Calculated properties

[r2SCAN+rVV10] Sc4TeS2 [No. 63], (131) facet: surface energy = 1.02 J/m2
[r²SCAN] ScMoB4 [No. 191]: bulk modulus = 252 GPa
[HSE06 with spin-orbit coupling] Tl3TaTe4 [I-43m]: calculated band gap = 1.63 eV
[r²SCAN] Ruddlesden–Popper Sr3Rh2O7: density = 6.15 g/cm³, energy above competing phases = 10 meV/atom, cohesive energy = 5.05 eV/atom, states at Fermi level = 0.37 per eV per atom
[GGA-PBEsol] Sc5Ni4Si6 [No. 71]: bulk modulus = 135 GPa
[HSE] ordered LiBr0.2Cl0.8 [No. 166]: calculated least direct gap = 6.40 eV
[RPBE] anti-CdCl2-type diyttrium carbide, compare: elements: volume in RPBE = 23.67 Å³ per atom, formation energy in RPBE = -0.303 eV per atom, largest moment on an atom in RPBE = 0.04 μB; vs measured: volume 22.71 Å³/atom (diffraction)
[r2SCAN+rVV10] gallium(III) selenide (Ga2Se3) [No. 164]: exfoliation energy = 19.2 meV/Å²
[r2SCAN+D4] lithium tellurite (Li2TeO3) [No. 15], (001) facet: surface energy = 0.13 J/m2
[HSE] Ra2Ac2O5 [No. 64]: formation energy = -2.87 eV/atom
[r2SCAN+rVV10] AgCu2GeTe4 [No. 121], (105) facet: surface energy = 0.59 J/m2
[HSE] MnTaO4 [No. 13]: calculated band gap = 3.00 eV
[r2SCAN+rVV10] BaNbO2N [No. 123]: shear modulus = 128 GPa, Young's modulus = 316 GPa
[r2SCAN+rVV10] ZrTaC2 [No. 141], (001) facet: work function = 3.46 eV
[r2SCAN with spin-orbit coupling] CaCuSeF [No. 129]: spin splitting at the valence edge in r2SCAN = 0.000 meV, linear coefficient of the valence edge's spin splitting in r2SCAN = 0.00 eV Å, share of Rashba's pattern in the valence edge's spins in r2SCAN = 0.00 %, spin splitting at the conduction edge in r2SCAN = 0.000 meV, linear coefficient of the conduction edge's spin splitting in r2SCAN = 0.00 eV Å
[r²SCAN] Cu2ZnSiTe2Se2 [No. 5]: electronic permittivity by r2SCAN = 9.72
[r2SCAN+rVV10] Ni2SnTe2 [No. 194]: shear modulus = 26 GPa, Young's modulus = 69 GPa
[r²SCAN] SrAu5 [No. 191], (11-21) facet: work function = 4.08 eV
[r²SCAN] MgTaRh2 [No. 123], (103) facet: surface energy = 1.71 J/m2
[HSE] GaAlTe2 [P-6m2]: calculated band gap = 1.73 eV
[r²SCAN] CuGePS [No. 160]: density = 4.42 g/cm³, energy above competing phases = -13 meV/atom, cohesive energy = 3.82 eV/atom, states at Fermi level = 0.02 per eV per atom
[r2SCAN+rVV10] orthorhombic silicon diphosphide [No. 55]: density = 2.41 g/cm³, energy above competing phases = 23 meV/atom, cohesive energy = 4.12 eV/atom
[r²SCAN] BaVN2 [No. 64]: shear modulus = 32 GPa, Young's modulus = 87 GPa
[r2SCAN+rVV10] Mn5Ni8Sn3 [No. 166] (remark: 85% if the elements aren't told apart): share of the equilibrium shape on its main form of face = 45 %
[G₀W₀@r2SCAN (with r2SCAN's spin-orbit coupling added)] anti-K2NiF4-type Ca4Bi2O: calculated least direct gap by G0W0 with spin-orbit coupling = 1.72 eV, calculated excess of the least direct gap over the band gap by G0W0 with spin-orbit coupling = 0.27 eV
[HSE] barium metasilicate (BaSiO3) [No. 15]: calculated band gap = 6.28 eV
[r2SCAN with the RPA's correction] L11 PtCu [No. 166], neutral Cu vacancy: energy of a vacancy of Cu with the RPA's correction = 1.23 eV
[HSE] Li3NdTe3 [No. 148] (remark: 4f levels left out): calculated band gap = 2.35 eV
[r2SCAN+rVV10] GeSeS [No. 24]: net magnetic moment = 0.00 μB/atom
[r2SCAN+rVV10, with faces that a learned potential relaxed and DFT didn't] Sc5Sb3 [No. 62]: formation energy of a 5 nm particle, from slabs that a learned potential relaxed and DFT didn't = -0.768 eV per atom
[r²SCAN] V3W6Mo2 [No. 12]: net magnetic moment = 0.00 μB/atom
[r²SCAN] hafnium tin carbide MAX phase: bulk modulus = 148 GPa; vs measured: bulk modulus 169 GPa (MAX phase)